1. arsenopyrite-type RhSb₂: DFT (r2SCAN) V/N 22.2 A^3/atom; vs measured: volume 21.58 Å³/atom (diffraction)
2. AgBa2IO6 (space group Fm-3m): DFT (PBE) V/N 15.6 A^3/atom
3. Cs₄SrS₃ (space group Cmc2₁, No. 36): DFT (r2SCAN) V/N 39.5 A^3/atom
4. YNi₂Al₃ (space group P6/mmm, No. 191): DFT (PBE) V/N 16.0 A^3/atom